First-principles data

* Ta6O (#12): r²SCAN energy of formation -0.62 eV/atom
* YScMgIn (#216): r²SCAN energy of formation -0.38 eV/atom
* europium hexaboride (#221): r²SCAN energy of formation -0.55 eV/atom
* In12Sn3Bi (#123): r²SCAN energy of formation 0.06 eV/atom
* Ca4Pd2PtAg (#166): r²SCAN energy of formation -0.66 eV/atom
* TiSiTe6 (#12): r²SCAN+rVV10 energy of formation -0.31 eV/atom
* TbAc2InO6 (P21/c): r²SCAN energy of formation -3.26 eV/atom
* TiV3Sb2(PO4)6 (#1): r²SCAN+U energy of formation -2.42 eV/atom
* AuTiF6 (#12): r²SCAN+U+rVV10 energy of formation -2.57 eV/atom
* Ac2Hg3O6 (#12): r²SCAN energy of formation -1.93 eV/atom
* C6H4CuNO2 (Fdd2): r²SCAN+rVV10 energy of formation -0.24 eV/atom
* ScTiNb (P4/nmm): r²SCAN energy of formation 0.06 eV/atom
* La2Ru2Ir3B4 (#69): r²SCAN energy of formation -0.73 eV/atom
* Co5Pt2 (C2/m): r²SCAN energy of formation -0.07 eV/atom
* Rb2Pu3O8(TeO3)2 (P-1): r²SCAN+U energy of formation -2.24 eV/atom
* Ba2RhPd3As4 (#115): r²SCAN energy of formation -0.81 eV/atom
* Co19Ge12 (#1): r²SCAN energy of formation -0.02 eV/atom
* Mg8InGa2 (#2): r²SCAN energy of formation -0.06 eV/atom
* BaCu2Se2 (#70): r²SCAN energy of formation -0.99 eV/atom
* Bi25FeO39 (#146): r²SCAN+U energy of formation -1.38 eV/atom; vs experiment: Bi25FeO39 (I23): formation enthalpy -1.228 eV/atom (298.15 K, solution calorimetry)
* SrCl2F8 (#97): r²SCAN energy of formation -1.61 eV/atom
* Ba2(OH)2BrCl (#156): r²SCAN energy of formation -2.27 eV/atom
* cerium niobate (#88): r²SCAN+U energy of formation -3.51 eV/atom
* aluminum phosphite (#176): r²SCAN energy of formation -2.23 eV/atom